Computed values

- orthorhombic Cu4 Gd1 Sc1 (Pmna), 2 + 2 superlattice: HSE06 heat of formation -0.18 eV per atom
- Ti2ZnN (R-3m): PBEsol heat of formation -1.15 eV per atom
- tetragonal Cu3 Ni1 (I4/mmm): LDA (remark: doubtful: it includes the strain energy of another functional's geometry) heat of formation 0.02 eV per atom
- orthorhombic YTaO₄ (yttrium tantalate) (Cmc2₁): SCAN+rVV10 (remark: doubtful: it includes the strain energy of another functional's geometry) heat of formation -3.55 eV per atom; vs measured: YTaO4 (M' monoclinic, P2/c): formation enthalpy -3.571 eV/atom (powder, 298 K, oxide melt solution calorimetry with literature oxide enthalpies)